First-principles data

HfZrN<sub>2</sub> [P4/mmm, No. 123] by DFT-PBE → average volume per atom 12 A^3/atom
MoPtS4 [P-6m2] by DFT (LDA) (remark: doubtful: it includes the strain energy of another functional's geometry) → ΔH<sub>f</sub> -0.5 eV per atom
Al<sub>6</sub>P<sub>4</sub>SbAs [Cm, No. 8] by DFT-PBEsol → bulk elastic modulus 77 GPa
BiSbTe<sub>3</sub>, nanosheet, +0.75% uniaxial strain in its plane, at right angles to a shortest lattice vector by PBE+D4 → strain-induced change in total energy 0.287 meV/atom, σ<sub>2D</sub> (uniaxial, tensile positive) 0.408 N/m
WMoS2Se2 [Pm], -1.5% biaxial strain in the (001) plane by GFN1-xTB (tight binding) → computed band-gap energy 1.3 eV; vs experiment: WMoS2Se2 (alloy, P63/mmc): optical gap = 1.74 eV (nanostructure, UV-Vis absorbance)
Ga<sub>3</sub>ScO<sub>6</sub> [R3, No. 146] by MACE-MPA-0 (machine-learned potential) → c<sub>44</sub> 66.56 GPa, Voigt-Reuss-Hill Poisson ratio ν<sub>VRH</sub> 0.319, longitudinal acoustic velocity (polycrystalline average) 7.113 km s⁻¹, polycrystalline shear wave velocity 3.669 km s⁻¹, Debye temperature Θ<sub>D</sub> from the average sound velocity 558.9 K
TaMnZnAl<sub>9</sub> [P-6m2, No. 187] by DFT-PBE → DOS near E<sub>F</sub> (about ±0.4 eV) 0.473 states/eV per atom, spin polarization near the Fermi level -15.64 %, max. atomic spin moment m<sub>s</sub> 1.857 Bohr magnetons
InGaBSb<sub>3</sub> [Cm, No. 8], +2% uniaxial strain along [010], other dimensions held by DFT-PBE → average nearest-neighbor distance 2.527 Å, d<sub>min</sub>(In–first shell) 2.784 Å, longest In bond length in the first coordination shell 2.877 Å
CSi<sub>3</sub> [P3m1, No. 156], +1% uniaxial strain along [0001] by PET-OMAD-S (machine-learned potential) → wavenumber of the lowest-lying optical phonon at the Brillouin zone centre (negative if imaginary) 175.2 1/cm
Heusler Co<sub>2</sub>MnSi by DFT (LDA) → magnetic moment per atom 1.2 μB/atom; vs experiment: saturation moment per atom = 1.268 μB (L2_1 full Heusler, 4 K, neutron diffraction)
CdZnGe<sub>2</sub>O<sub>6</sub> [R3, No. 146] by DFT-PBEsol → computed band-gap energy 2.0 eV
GeSiS4 [I-4], -1% biaxial strain in the (001) plane by DFT-PBEsol → average volume per atom 22 A^3/atom